[PET-MAD-S 1.6 (machine-learned potential)] ZrNb2N3 (Immm, no. 71), +2% biaxial strain in the (001) plane: E_strained − E_unstrained = 9.598 meV atom⁻¹, mean biaxial stress (tension positive) = 6.602 GPa
[GGA-PBE] LaAl2P (P6222, no. 180): density of states N(E) averaged over approximately EF ± 0.4 eV = 0.597 states/eV per atom
[PBE+D3(BJ)] Si2CGe (Pm), +2.4% uniaxial strain along [001]: computed band gap = 0.00 eV
[r²SCAN] MnB2 (P6/mmm), -1.2% biaxial strain in the (11-20) plane (remark: not the ground state): density of states N(E) averaged over approximately EF ± 0.2 eV = 0.421 states/eV per atom, mean Fermi velocity ⟨vF⟩ = 3.762 10⁵ m/s, spin polarisation near the Fermi level = 39.25 %, largest local magnetic moment (spin contribution) = 2.725 μB [experiment: unstrained MnB2 (P6/mmm): ordered moment 2.6 μB (for Mn, 77 K)]
[PBE+D3] Mg2SiGeN4 (Pc): computed band gap = 3.30 eV
[GGA-PBE] NbCu (P63/mmc) (remark: doubtful): density of states N(E) averaged over approximately EF ± 0.2 eV = 0.595 states/eV per atom
[MACE-MPA-0 (machine-learned potential)] Rb2MnS2 (Ibam, no. 72) (remark: not the ground state): volume per atom = 30.4 Å^3/atom [experiment: volume 29.44 Å³/atom (diffraction)]
[GGA-PBE] ZrWGa6 (C2/m, no. 12): volume per atom = 16.4 Å^3/atom
[PET-OMat-S (machine-learned potential)] ordered WTe1.5S0.5, 2D sheet, -1.5% biaxial strain in its plane: E_strained − E_unstrained = 5.550 meV atom⁻¹, mean in-plane 2D stress (positive = tensile) = -1.755 N/m
[GGA-PBEsol] silver bifluoride (R-3m, no. 166): K0 = 45 GPa
[revPBE] PtAu (P-6m2, no. 187), +2.25% biaxial strain in the (0001) plane (remark: without LO-TO splitting): highest Γ-point phonon frequency = 156 cm-1
[GLLB-SC] antifluorite sodium selenide (Fm-3m, no. 225), -1% biaxial strain in the (110) plane (remark: doubtful): reciprocal of the direction-averaged inverse hole effective mass = 1.073 m_e
[SCAN] cubic CaVO3 (remark: doubtful): spin polarisation near the Fermi level = 72.97 %, largest local magnetic moment (spin contribution) = 0.943 μB
[GGA-PBEsol] Fe2PtPdNi4 (Amm2, no. 38), -0.5% uniaxial strain along [001]: distance from iron to the furthest atom in its first coordination sphere = 2.669 Å, mean transverse strain ε_trans = 0.184 %
[GGA-PBEsol] Zr2VRu3Si3 (Amm2), -1% biaxial strain in the (001) plane: cell length a = 3.598 Å, b-axis lattice constant = 11.00 Å, c-axis length = 6.676 Å, density ρ = 7.806 g/cm³, average nearest-neighbor distance = 2.501 Å, shortest V nearest-neighbour distance = 2.532 Å
[MACE-MPA-0+D3(BJ) (machine-learned potential)] ordered Hf0.5Ti0.5O2 (Pc, no. 7), +1% uniaxial strain along [100]: E_strained − E_unstrained = 0.934 meV atom⁻¹, uniaxial stress (tension positive) = 2.759 GPa
[GGA-PBEsol] cubic scandium nitride, -1.2% uniaxial strain along [110]: volume per atom = 11.0 Å^3/atom [experiment: unstrained ScN (Fm-3m): volume 11.39 Å³/atom (diffraction)]
[GGA-PBE] Li2VSe2 (P-4m2, no. 115), P-4m2 order with 33% unlike pairs: density of states N(E) averaged over approximately EF ± 0.4 eV = 0.421 states/eV per atom, spin polarisation near the Fermi level = 94.37 %, largest local magnetic moment (spin contribution) = 2.398 μB
[r²SCAN] ordered GeS0.25Se1.75 (C2, no. 5), +1.5% biaxial strain in the (010) plane, other dimensions held: average nearest-neighbor distance = 2.343 Å, shortest S nearest-neighbour distance = 2.251 Å, distance from sulfur to the furthest atom in its first coordination sphere = 2.251 Å
[GGA-PBE] ordered CsCl0.5Br0.5 (R-3m, no. 166): average electron effective mass = 0.41 m_e
[r²SCAN] potarite (PdHg) (P4/mmm, no. 123) (remark: without LO-TO splitting): highest Γ-point phonon frequency = 154 cm-1
[r2SCAN+D3(BJ)] TaPtS4 (P2/m, no. 10), at 1.5 GPa: volume per atom = 19.1 Å^3/atom
[rev-vdW-DF2] HfSeTe (P3m1, no. 156): ΔEf = -1.14 eV atom⁻¹
[GGA-PBEsol] Pd2MnNiO4 (P2/m), on the lattice of Pd2CoNiO4: average nearest-neighbor distance = 1.911 Å, average nearest-neighbor distance at the 6-coordinate Mn site = 1.894 Å
[r²SCAN] Zr2TiSiO8 (Cmmm, no. 65) (remark: without LO-TO splitting): highest Γ-point phonon frequency = 826 cm-1
[GGA-PBEsol] In2Al3P2As3 (R3m), -1.5% biaxial strain in the (11-20) plane, other dimensions held: average nearest-neighbor distance = 2.412 Å, shortest Al nearest-neighbour distance = 2.332 Å, distance from aluminum to the furthest atom in its first coordination sphere = 2.459 Å
[GGA-PBE] NbMnC (I-4m2, no. 119): density of states N(E) averaged over approximately EF ± 0.2 eV = 0.625 states/eV per atom, spin polarisation near the Fermi level = -24.05 %, largest local magnetic moment (spin contribution) = 2.123 μB
[GGA-PBE] Co2RuO4 (Imma, no. 74): distance from cobalt to the furthest atom in its first coordination sphere = 1.959 Å
[GGA-PBE] Cs2CuScI6 (Fm-3m, no. 225): lowest ω_opt(Γ) (< 0 if imaginary) = -39.94 cm-1
[revPBE] face-centered cubic niobium: density of states N(E) averaged over approximately EF ± 0.2 eV = 1.527 states/eV per atom, mean Fermi velocity ⟨vF⟩ = 4.915 10⁵ m/s
[GGA-PBEsol] hexagonal-diamond germanium (P63/mmc, no. 194), -2.25% uniaxial strain along [11-20]: cell length a = 3.992 Å, c-axis length = 6.597 Å, density ρ = 5.377 g/cm³, average nearest-neighbor distance = 2.432 Å, shortest Ge nearest-neighbour distance = 2.432 Å, distance from germanium to the furthest atom in its first coordination sphere = 2.461 Å [experiment: Ge (P63/mmc): a = 3.986, c = 6.577 Å (nanostructure, synchrotron X-ray diffraction); unstrained Ge (phase not stated): density 5.33 g/cm³ (77 K)]
[GGA-PBEsol] Ga2PAs (Pmn21), +2.4% uniaxial strain along [010], other dimensions held: average nearest-neighbor distance = 2.397 Å, shortest Ga nearest-neighbour distance = 2.382 Å, distance from gallium to the furthest atom in its first coordination sphere = 2.478 Å